First-principles data

formula & space group & system & lab value & method & remark & result \\
\hline
monoclinic Ge2 S1 Se1 Sn2 Te2 & #6 & 1:1 superlattice & - & r²SCAN & doubtful & direction-averaged hole mass m$_{h}$ (harmonic mean) 0.202 m₀ \\
Sc2InAlN4 & Pm & - & - & r²SCAN & doubtful & direction-averaged hole mass m$_{h}$ (harmonic mean) 1.071 m₀ \\
Ba$_{2}$GaNbO$_{6}$ & #225 & - & - & PBEsol & doubtful & direction-averaged hole mass m$_{h}$ (harmonic mean) 1.278 m₀ \\
BaAlSnH & #156 & - & - & HSE06 & - & direction-averaged hole mass m$_{h}$ (harmonic mean) 0.216 m₀ \\
rock salt CaO & - & - & shear modulus = 76.1 GPa (lime, ultrasonic), Young's modulus = 200 GPa (ceramic), C11 = 220.5 GPa (lime, single crystal, 298 K), C12 = 62.4 GPa (298 K, quoted from Dragoo and Spain), C44 = 81 GPa (single crystal, single-crystal ultrasonics) & AM05 & - & direction-averaged hole mass m$_{h}$ (harmonic mean) 0.816 m₀; G$_{H}$ 80.64 GPa; Young's modulus (Voigt–Reuss–Hill average) 195.3 GPa; c$_{11}$ 222.0 GPa; c$_{12}$ 57.95 GPa; c$_{44}$ 79.73 GPa \\
Ag$_{2}$ScAlO$_{4}$ & #13 & 2 + 2 superlattice & - & r²SCAN & - & direction-averaged hole mass m$_{h}$ (harmonic mean) 1.624 m₀ \\
BeMgCdSSe$_{2}$ & #25 & 1 + 1 superlattice & - & PBEsol & - & direction-averaged hole mass m$_{h}$ (harmonic mean) 0.434 m₀ \\
CaMg$_{2}$S$_{3}$ & #164 & - & - & SCAN & - & direction-averaged hole mass m$_{h}$ (harmonic mean) 0.557 m₀ \\
In$_{3}$GaTe$_{2}$S$_{2}$ & #6 & - & - & PBEsol+D3(BJ) & - & direction-averaged hole mass m$_{h}$ (harmonic mean) 0.587 m₀ \\
LaYTa$_{2}$O$_{8}$ & #13 & 2 + 2 superlattice & - & r²SCAN-L & - & direction-averaged hole mass m$_{h}$ (harmonic mean) 2.296 m₀ \\
Cs$_{3}$CuAgI & #51 & 2 + 2 superlattice & - & r²SCAN & doubtful: the gap is so narrow that the bands may be inverted & direction-averaged hole mass m$_{h}$ (harmonic mean) 0.249 m₀ \\
MgGeSbAs & #24 & 3 + 3 superlattice & - & SG4 & - & direction-averaged hole mass m$_{h}$ (harmonic mean) 0.090 m₀ \\
BaCaO4 & Cmme & 2 + 2 superlattice & - & r²SCAN & doubtful: two programs disagree under PBEsol & direction-averaged hole mass m$_{h}$ (harmonic mean) 2.711 m₀ \\
Sr$_{3}$CaAg$_{2}$Sb$_{2}$ & #115 & - & - & r²SCAN & doubtful: the gap is so narrow that the bands may be inverted & direction-averaged hole mass m$_{h}$ (harmonic mean) 0.072 m₀ \\
Fe$_{4}$Ti$_{2}$SiGe & #123 & 3 + 3 superlattice & - & PBEsol & doubtful: the gap is so narrow that the bands may be inverted & direction-averaged hole mass m$_{h}$ (harmonic mean) 0.301 m₀ \\
Cs$_{2}$BaSrSb$_{2}$ & #49 & 1 + 1 superlattice & - & LDA & - & direction-averaged hole mass m$_{h}$ (harmonic mean) 1.317 m₀ \\